Crystal & Symmetry & System & expt. & Theory & Remark & Calculated smallest direct gap [eV] \\
\hline
Sr2CaP4 & Fdd2 & - & - & DFT (PBEsol) & - & 0.903 \\
SnTe & Pnma & sheet, 3 layers & SnTe (ferroelectric distorted rock salt, 1 unit cell thick, Fm-3m): band gap 1.5 eV (few layers, film, 0.63 nm, (001) face, 4.7 K, scanning tunneling spectroscopy) & HSE06 hybrid DFT & - & 0.969 \\
Ba5P4(001) surface & Cmce & 12.5 Å thick layer & - & HSE12s & - & 1.321 \\
ordered NaNbSe1.5S0.5(11-20) surface & P3m1 & 8.7 Å thick layer & - & HISS & - & 1.402 \\
VMoTaO6(001) surface & P-42_1m & 17.1 Å thick layer & - & HSE06 hybrid DFT & doubtful & 0.278 \\
ScAlCl6 & R3 & two-dimensional crystal, 1L & - & rev-vdW-DF2 & - & 3.796 \\
SrV2O6 & C2/m & (110) surface, 13.4 Å film & - & r2SCAN meta-GGA & doubtful: the cells may differ in a second way, such as a distortion that only some of them made, so their differences needn't come from the stated change & 2.742 \\
ordered Ga0.5Al0.5P0.5Sb0.5(010) surface & Cm & 8.2 Å thick layer & - & HISS & - & 1.991 \\
CuSiAsS & R3m & - & - & r2SCAN+SOC & - & 0.615 \\
SrSeO3(100) surface & P2_1/m & 16.9 Å thick layer & - & HSE12 & - & 5.633 \\
Rh2O3(II)-type Ga2O3(100) surface & - & 7.4 Å thick layer & bulk Ga2O3 (β, C2/m): smallest direct gap 4.9 eV (ARPES) & HSE06 hybrid DFT & - & 4.217 \\
CsI2Br(001) surface & Pnma & 14.5 Å thick layer & - & r2SCAN meta-GGA & - & 2.308 \\
Mg2AgGaSe4(100) surface & I-42m & 14.9 Å thick layer & - & r2SCAN+rVV10 & - & 1.538 \\
Fr2AgAuCl6(100) surface & I4/mmm & 3.6 Å thick layer & - & HISS & - & 3.211 \\
MgTiN2 & R-3m & - & - & HSE06 hybrid DFT & - & 2.593 \\
SrPdF6(11-20) surface & R-3m & 10.9 Å thick layer & - & optB88-vdW & - & 1.966 \\